We ran DFT-r2SCAN on C15 TaV2 in Fd-3m (at 4 GPa) (remark: doubtful) and found that its λ is 1.093 and its mean free path of electrons at 300 K is 1.474 nm.
We ran DFT-r2SCAN on B1 yttrium monoarsenide (remark: doubtful) and found that its λ is 0.086 and its mean free path of electrons at 300 K is 31.91 nm.
When rutile ruthenia (+1% [110] uniaxial strain) is calculated with DFT-PBEsol, the λ is 1.228 and the mean free path of electrons at 300 K is 4.205 nm.
When bcc molybdenum (strained +1.5% in shear between [001] and [110]) is calculated with DFT-r2SCAN, the λ is 0.420 and the mean free path of electrons at 300 K is 13.24 nm. In the lab, unstrained Mo (bcc, Im-3m) shows an electron–phonon coupling constant of 0.41.
When Ba in Fm-3m is calculated with DFT-PBEsol, the λ is 0.395 and the mean free path of electrons at 300 K is 4.781 nm.
When indium(II) telluride in Fm-3m is calculated with DFT-PBEsol, the λ is 0.632 and the mean free path of electrons at 300 K is 6.641 nm. Experiment gives it an electron–phonon coupling constant of 0.63 (cubic rocksalt, by McMillan's formula, specific heat with McMillan formula).
We ran DFT-r2SCAN on NaCl-type hafnium(IV) carbide and found that its λ is 0.190 and its mean free path of electrons at 300 K is 24.55 nm.
When lanthanum monoselenide in Fm-3m (in the unit cell of LaTe) is calculated with DFT-PBEsol (remark: doubtful), the λ is 0.654 and the mean free path of electrons at 300 K is 2.945 nm. As measured, unstrained LaSe (Fm-3m) has an electron–phonon coupling constant of 0.42 (by McMillan's formula, quoted in Table S2 with specific-heat data).
When fcc calcium metal in Fm-3m (+2% isotropic strain within the (111) plane) is calculated with DFT-r2SCAN (remark: doubtful), the λ is 0.126.
We ran DFT-PBEsol on Al in Fm-3m and found that its λ is 0.410 and its mean free path of electrons at 300 K is 22.91 nm. When Al (Fm-3m) is measured, the electron–phonon coupling constant is 0.4.
We ran DFT-PBEsol on B2 PdCu and found that its λ is 0.114 and its mean free path of electrons at 300 K is 27.32 nm.
When 3C-metallic silver is calculated with DFT-PBEsol, the λ is 0.122 and the mean free path of electrons at 300 K is 52.50 nm. When it is measured, the electron–phonon coupling constant is 0.13 (recommended thermodynamic lambda).
We ran DFT-r2SCAN on fluorite-type nickel disilicide (10 GPa) and found that its λ is 0.244 and its mean free path of electrons at 300 K is 16.01 nm.
We ran DFT-r2SCAN on Pd in Fm-3m (at 4 GPa) and found that its λ is 0.374 and its mean free path of electrons at 300 K is 8.296 nm.
When AlCu in Pmmn is calculated with DFT-PBEsol, the λ is 0.227 and the mean free path of electrons at 300 K is 20.39 nm.
We ran DFT-PBEsol on VTa2N3 in P-62m (remark: doubtful) and found that its λ is 0.227.
We ran DFT-r2SCAN on rock-salt lanthanum monosulphide and found that its λ is 0.421 and its mean free path of electrons at 300 K is 6.532 nm.
When hafnium metal in Fm-3m is calculated with DFT-PBEsol (remark: doubtful), the λ is 1.095. When Hf (P63/mmc) is measured, the electron–phonon coupling constant is 0.34 (by McMillan's formula).
We ran DFT-PBEsol on L12 YPt3 in Pm-3m and found that its λ is 0.275 and its mean free path of electrons at 300 K is 11.28 nm.
We ran DFT-PBEsol on beta-MgPd3 in Pm-3m (on the lattice of TiPd3) and found that its λ is 0.284 and its mean free path of electrons at 300 K is 12.56 nm.
When fcc gold (2 GPa) is calculated with DFT-PBEsol, the λ is 0.157 and the mean free path of electrons at 300 K is 38.25 nm. Measurements on Au (Fm-3m) at ambient pressure find an electron–phonon coupling constant of 0.13 (femtosecond pump-probe reflectivity).
We ran DFT-r2SCAN on Cu in Fm-3m and found that its λ is 0.126 and its mean free path of electrons at 300 K is 39.63 nm. In experiments on it, the electron–phonon coupling constant is 0.08 (femtosecond pump-probe reflectivity).
When L12 AlZr3 (4 GPa) is calculated with DFT-r2SCAN, the λ is 0.433 and the mean free path of electrons at 300 K is 4.682 nm.
We ran DFT-PBEsol on LaIr2 in Fd-3m (remark: doubtful) and found that its λ is 0.259.